1. (101) TaAu surface [P4/mmm], t_film = 11.8 Å: HSE12s (remark: doubtful: it includes the strain energy of another functional's geometry) γ_surf 1.93 J/m2
2. Sc6Cu5Zn [Cmmm]: WC density of states N(E) averaged over approximately EF ± 0.4 eV 0.856 states/eV per atom
3. (110) InGaSb2 surface [Pmc21], t_film = 11.6 Å: DFT (PBEsol) electron affinity 4.02 eV
4. SrCuInS3 [Cmcm]: RS-DDH theoretical maximum bandgap in the neighbourhood of the Fermi energy 1.599 eV, theoretical energy separation between the highest filled and lowest empty states 1.599 eV
5. HfNbPd [P4/nmm], (100) surface, 6.8 Å film: r2SCAN+D3(BJ)-ATM+SOC theoretical energy gap 0.00 eV
6. Na6Ca3Ge3Se2Br16 [P1], pair in the middle configuration: r2SCAN0 (remark: doubtful: it includes the strain energy of another functional's geometry) pair binding energy (negative = bound) -1.129 eV
7. (100) RbCaCl3 surface [P4/mbm], t_film = 3.7 Å: HSE06 hybrid DFT valence band maximum below the vacuum level 7.48 eV
8. (100) orthorhombic SrCuO2 surface, t_film = 3.6 Å: HSE06 hybrid DFT theoretical energy gap 0.00 eV [measured: bulk SrCuO2 (Cmcm): band gap = 1.42 eV (single crystal, 300 K, polarized absorption)]
9. KInBr3 [P-3], Rb substituting for K (9-fold site), 1 in 8: HSE06 hybrid DFT substitution energy E_sub -0.10 eV
10. CaLa2Cu3 [P4/mmm], Hf substituting for La, 1 in 8: rev-vdW-DF2 density of states N(E) averaged over approximately EF ± 0.4 eV 0.845 states/eV per atom
11. IrSn4 [C2/m], neutral Ir vacancy defect (Vac_Ir), Ir-rich limit, 30-atom supercell: r2SCAN+SOC (remark: doubtful: it includes the strain energy of another functional's geometry) defect formation energy 1.86 eV
12. TiTaSn [I4/mmm]: PET-OMAD-S (machine-learned potential) V/N 19.1 Å3/atom
13. Ta2VO6 [P42/mnm]: PET-OMat-S (machine-learned potential) (remark: not the ground state) V/N 12.0 Å3/atom [measured: volume = 11.05 Å³/atom (diffraction)]
14. BeHg2PbS4 [P-42m]: r2SCAN meta-GGA (remark: doubtful) hole effective mass mh* harmonically averaged over directions 0.612 mₑ
15. Fe3PtPd3Ni5 [Pm], neutral Pt on the Fe site (Pt_Fe) (next to 6 Ni, 4 Pd and 2 Pt), pure-element reservoirs, 24-atom supercell: MACE-MPA-0 (machine-learned potential) defect formation energy 0.33 eV
16. BaCaAu2As2 [P-3m1], (11-20) surface, 6.7 Å film: r2SCAN meta-GGA vacuum work function 3.80 eV
17. Hf3ZrO8 [C2/m], V substituting for Hf (site 1 of 2), 1 in 12: DFT (PBEsol) theoretical energy separation between the highest filled and lowest empty states 0.184 eV
18. NpPd2Ge2 [I4/mmm], (100) surface, 6.2 Å film: DFT (PBEsol) density of states N(E) averaged over approximately EF ± 0.2 eV 1.839 states/eV per atom, spin polarization P close to the Fermi level 67.89 %
19. (10-11) TiIr3 surface [P63/mmc], t_film = 9.6 Å: DFT-LDA density of states N(E) averaged over approximately EF ± 0.2 eV 0.807 states/eV per atom
20. Li2MnTeO6 [C2]: HSE06 hybrid DFT shortest interatomic distance 1.885 angstrom
21. HfTi3C2N2 [P4mm]: SevenNet-l3i5 (machine-learned potential) V/N 10.6 Å3/atom
22. CoPd2 [I4/mmm], (001) surface, 22.2 Å film: SOGGA (remark: doubtful: it includes the strain energy of another functional's geometry) γ_surf 1.92 J/m2
23. MoAlN2 [P3m1]: DFT (PBEsol) (remark: without LO-TO splitting) highest phonon wavenumber at q = 0 (without LO–TO splitting) 733 cm⁻¹
24. YRhZn4 [F-43m]: DFT (PBEsol) bulk elastic modulus 124 GPa